Simulation summary

Formula	Space group	Functional	Equilibrium volume at 300 K (r2SCAN + phonons) [Å³ per atom]	observed
CaIr6Si4	P-6m2	r2SCAN, at 300 K with vibrations	14.77	-
LaNiC	P4_2/mmc	r2SCAN, at 300 K with vibrations	17.43	-
MgAl2S4	Cmcm	r2SCAN, at 300 K with vibrations	23.08	MgAl2S4 (Pnma): volume 19.10 Å³/atom (diffraction)
Re4Al3	I4/mmm	r2SCAN, at 300 K with vibrations	14.22	-
Na5Sr6Mg7	P-3m1	r2SCAN, at 300 K with vibrations	36.51	-
CoGa4Al	I4/mcm	r2SCAN, at 300 K with vibrations	15.59	-
L12 MnNi3	Pm-3m	r2SCAN, at 300 K with vibrations	11.31	volume 11.60 Å³/atom (diffraction)
kotulskite (palladium monotelluride)	-	r2SCAN, at 300 K with vibrations	22.04	volume 21.17 Å³/atom (diffraction)